r2SCANh run on trigonal Ag₂Hf(PO₄)₂ in No. 147 finished: calculated Eg (direct) = 4.45 eV, calculated SOC-corrected band gap = 4.29 eV, D_calc = 5.28 g/cm^3, E_compound − E_competing phases = 46 meV/atom
r2SCAN run on tetragonal Sc₃Rh₄Cu in No. 123 finished: bulk elastic modulus = 158 GPa
r2SCAN+rVV10, with faces that a learned potential relaxed and DFT didn't run on hexagonal aluminum monotelluride in No. 194, face: (2 1 3) finished: nanoparticle formation energy ΔEf at a size of 5 nm, using slab models relaxed only with a machine-learned interatomic potential = -0.341 eV per atom
the study of adsorption in HSE06+D4 (starting from r2SCAN's structures) run on chalcopyrite BeSnP₂ (1 1 0) finished: CO adsorption energy (HSE06+D4) = -0.75 eV
r2SCAN run on orthorhombic Sm₂Pd₅Cu₅ (0 1 0) in No. 65 finished: surface energy per unit area = 1.53 J m⁻²
r2SCAN run on NpRh3Zn2 in P-3m1 finished: D_calc = 12.12 g/cm^3, E_compound − E_competing phases = -9 meV/atom, cohesive energy of the solid = 4.52 eV per atom, density of states at the Fermi level = 0.48 per eV per atom
r2SCAN run on ZnTi3N2 in P63/mmc, (10-12) surface finished: surface energy per unit area = 1.98 J m⁻²
r2SCAN run on rhombohedral Ti₂WRh₉ in No. 160, dilute solid solution of copper finished: solution enthalpy ΔH_sol of copper = 0.25 eV, solution enthalpy ΔH_sol of Cu at the solid solubility limit = 0.25 eV, ΔV per Cu atom = -1.4 Å³, enthalpy of solution at saturation relative to that from the pure element = 0.00 eV
r2SCAN run on rhombohedral Gd₂LuNi₉ in No. 160 finished: D_calc = 10.06 g/cm^3, E_compound − E_competing phases = 9 meV/atom, cohesive energy of the solid = 4.87 eV per atom, density of states at the Fermi level = 0.72 per eV per atom
r2SCAN run on trigonal CsK₂Sc(PO₄)₂ in No. 164 finished: E_form = -2.79 eV per atom
r2SCAN+rVV10 run on hexagonal Zr₅Pb₃ in No. 193 finished: V/N = 23.4 Å^3/atom [observed: volume 23.04 Å³/atom (diffraction)]
r2SCAN run on tetragonal YGa₆ (2 0 1) in No. 125 finished: r2SCAN-calculated hydrogen adsorption energy ΔE_H = -0.12 eV, r2SCAN-calculated nitrogen adsorption energy ΔE_N = -0.22 eV, r²SCAN adsorption energy difference ΔE_H* − ΔE_N* = 0.10 eV
r2SCAN run on orthorhombic Y₂MnCo₂ in No. 71 finished: E_form = -0.08 eV per atom
r2SCAN run on Ti3TaC2N2 in R-3m finished: bulk elastic modulus = 295 GPa
HSE06 run on cubic Na₂Sn₂Se₃ in No. 199 finished: calculated Eg (direct) = 1.40 eV, calculated SOC-corrected band gap = 1.20 eV
derived from HSE06, and from the study of self-trapping (r2SCAN, with the carrier's self-interaction removed), with any spin-orbit correction run on monoclinic NaBi₅Ta₄O₁₈ in No. 8 finished: calculated band gap (including any spin-orbit correction) minus the self-trapped hole level depth = 2.37 eV
r2SCAN+rVV10 run on monoclinic tetracyanoethylene (1 0 -2) in No. 14 finished: surface energy per unit area = 0.11 J m⁻²
r2SCAN run on monoclinic Tb₂FeSi₂ in No. 12 finished: bulk elastic modulus = 92 GPa
r2SCAN+rVV10 run on orthorhombic Zr₃AlN in No. 63 finished: bulk elastic modulus = 149 GPa
r2SCAN run on monoclinic ordered Cd₀.₁₂₅Zn₀.₈₇₅O in No. 8 finished: G = 36 GPa, elastic modulus (E) = 101 GPa
r2SCAN run on tetragonal V₅Ge₃ in No. 140, no spin finished: calculated E_gap = 0.00 eV [observed: V5Ge3 (I4/mcm): band gap 0 eV (metallic, no gap)]
r2SCAN+rVV10 run on Ta2V3Ge in P63/mmc finished: bulk elastic modulus = 203 GPa
RPBE run on tetragonal TbNi₂GeP (1 0 3) in No. 107 finished: Ead of H using RPBE = 0.14 eV, RPBE-calculated adsorption energy E_ads for CH₃ = 0.98 eV, E_ads(H) − E_ads(CH₃) (RPBE) = -0.85 eV
an optimally tuned hybrid (PBE-based) run on tetragonal AgCd₂AlTe₄ in No. 121 finished: tuned fraction of short-range exact exchange = 35.1 %, spread of the Wannier function used for tuning = 3.38 Å²
r2SCAN+rVV10 run on orthorhombic titanyl sulfate (1 0 0) in No. 62 finished: ionisation energy = 8.75 eV
HSE06+D3 run on trigonal CuPtSbS₂ in No. 156 finished: V/N = 19.3 Å^3/atom
r2SCAN run on monoclinic monocalcium aluminate in No. 11 finished: elongation ratio of the Wulff shape = 1.23, degree of flatness of the equilibrium particle shape = 1.01, Wulff area fraction of the main facet family = 25 %, weighted surface energy γ̄ (Wulff shape) = 1.259 J m⁻², E_form (5 nm NP) = -3.215 eV per atom, sphericity of the Wulff shape = 0.87
r2SCAN run on hexagonal InMo₃S₃ in No. 176 finished: V/N = 20.8 Å^3/atom
r2SCAN run on cooperite (platinum(II) sulfide) finished: E_form = -0.55 eV per atom [observed: formation enthalpy -81.6 kJ/mol (cooperite)]
r2SCAN run on Hf4Co2In5 in P2/m, (10-3) surface finished: surface energy per unit area = 1.43 J m⁻²
G₀W₀@r2SCAN (with r2SCAN's spin-orbit coupling added) run on tetragonal ordered ZnTe₀.₅Se₀.₅ in No. 122 finished: calculated minimum direct band gap (G0W0+SOC) = 2.38 eV, lowest direct bandgap relative to the fundamental bandgap (one-shot GW with spin-orbit interaction) = 0.00 eV
r2SCAN run on TiZn4 in R-3m finished: largest local moment = 0.66 Bohr magnetons, saturation magnetization = 0.00 T, magnitude of the spin polarization at the Fermi level = 0.00 %, min(E_non-FM) − EFM = -12.3 meV per magnetic atom